First-principles data

haydeeite (Cu$_3$Mg(OH)$_6$Cl$_2$)
functional: r²SCAN+D3
longitudinal speed of sound: 5.15 km/s
transverse speed of sound: 2.93 km/s
Debye temperature: 436 K

bixbyite indium(III) oxide [Ia$\bar{3}$, #206]
functional: r2SCAN
volume: 13.1 Å³/atom
experimental value: volume 12.94 Å³/atom (diffraction)

cesium tin iodide [Pnma, #62]
functional: HSE06
remark: it relaxed far from the starting structure
calculated least direct gap: 1.22 eV

yttrium orthovanadate [I4$_1$/amd, #141]
functional: revPBE
remark: the highest of several in any direction
LO phonon at Γ: 913 cm⁻¹

Th3P4-type La$_3$S$_4$
functional: vdW-DF2
net moment: 0.00 μB/atom

neodymium vanadate [I4$_1$/amd, #141], geometry optimized with r2SCAN
functional: r²SCANh
remark: 4f levels left out
calculated least direct gap: 4.24 eV
experimental value: band gap 3.72 eV (optical absorption)

TlAsSe2 [#14], using the r2SCAN-rVV10 relaxed structure
functional: HISS
calculated band gap: 1.62 eV

spinel MnV$_2$O$_4$
functional: revPBE+D3
remark: D3 may have made this false
lattice constant a: 8.408 Å
experimental value: a = 8.522 Å (cubic spinel, 298 K)

potassium niobium sulfide (K$_4$Nb$_2$S$_{11}$) [Pca2$_1$, #29]
functional: BLYP
energy of formation: -0.98 eV/atom

HfAg [P4/nmm]
functional: BEEF-vdW, with its ensemble's spread
energy of formation: -0.08 eV/atom

D03 trimanganese silicide
functional: rev-vdW-DF2
volume: 10.9 Å³/atom
experimental value: volume 11.67 Å³/atom (diffraction)

celestine (SrSO4) [Pnma]
functional: vdW-DF3-opt2
lattice constant a: 8.347 Å
lattice constant b: 5.337 Å
lattice constant c: 6.868 Å
experimental value: a = 8.36 Å (synchrotron powder XRD, on the paper's own axes)

cesium palladium selenide (Cs$_2$PdSe$_8$) [I4$_1$/acd, #142]
functional: PBE+D3
volume: 32.6 Å³/atom

Tl2Cu2SnS4 [Ibam]
functional: rVV10
lattice constant a: 5.402 Å
lattice constant b: 11.515 Å
lattice constant c: 13.638 Å
experimental value: a = 5.379, b = 11.268, c = 13.413 Å (175 K, diffraction, on the paper's own axes)

CaTi2O4-type magnesium chromite
functional: MS2
bulk modulus: 203 GPa
experimental value: bulk modulus 185.4 GPa (with its pressure derivative fixed at 4, by x-ray diffraction under pressure)

zinc-blende boron phosphide
functional: r²SCANh
remark: of the electrons alone, at long wavelengths
refractive index: 2.90
birefringence: 0.000
experimental value: refractive index 2.98 (single crystal, Brewster angle at 778 nm)

Heusler Mn$_2$VAl
functional: HSEsol
volume: 14.5 Å³/atom

zirconium silicate [I4$_1$/amd, #141]
functional: optB88-vdW
isotropic shear modulus: 101 GPa
isotropic Young's modulus: 262 GPa
isotropic Poisson's ratio: 0.297
elastic constant C11: 398 GPa
elastic constant C12: 63.6 GPa
elastic constant C13: 145 GPa
experimental value: shear modulus 109 GPa (zircon, single crystal, 298 K, isotropic average, nonmetamict), Young's modulus 165 GPa (zircon, ceramic, 298 K), Poisson's ratio 0.25 (zircon, 298 K), C11 423.7 GPa (zircon, single crystal, set iii of three), C12 70.3 GPa (zircon, single crystal, nonmetamict), C13 154.2 GPa (zircon, single crystal, 298 K)

thallium gallium telluride [I4/mcm, #140]
functional: SCAN
longitudinal speed of sound: 2.53 km/s
transverse speed of sound: 1.42 km/s
Debye temperature: 147 K
experimental value: Debye temperature 155 K (TlSe type)

potassium gallium tin selenide (KGaSnSe$_4$) [I222, #23]
functional: PBE+D3
lattice constant a: 6.436 Å
lattice constant b: 8.095 Å
lattice constant c: 8.093 Å

paramelaconite (Cu$_4$O$_3$)
functional: MS2
remark: in its own antiferromagnetic order
net moment: 0.00 μB/atom

thallium lead telluride (Tl$_4$PbTe$_3$) [I4/mcm, #140]
functional: optB86b-vdW
energy of formation: -0.32 eV/atom

FeTe$_2$O$_5$Br [P2$_1$/c, #14]
functional: LDA
remark: it relaxed far from the starting structure
volume: 15.2 Å³/atom
experimental value: volume 16.67 Å³/atom (291 K, diffraction)

cesium bismuth telluride [C2/m, #12]
functional: optB86b-vdW
lattice constant a: 52.024 Å
lattice constant b: 4.412 Å
lattice constant c: 14.476 Å
cell angle β: 101.44 degrees
experimental value: a = 51.92, b = 4.402, c = 14.512 Å (single crystal, 293 K, single-crystal X-ray diffraction, on the paper's own axes)